formula; space group; method; result; observed
LuCo3; R-3m; DFT (PBEsol); "spin moment of Lu 0.14 μB; spin moment of Co 1.47 μB"; -
Lu; P63/mmc; BEEF-vdW; spin moment of Lu 0.00 μB; -
C15 LuFe2; #227; revPBE; "spin moment of Lu 0.29 μB; spin moment of Fe 1.97 μB"; ordered moment 1.67 μB (for Fe, polarized neutron scattering)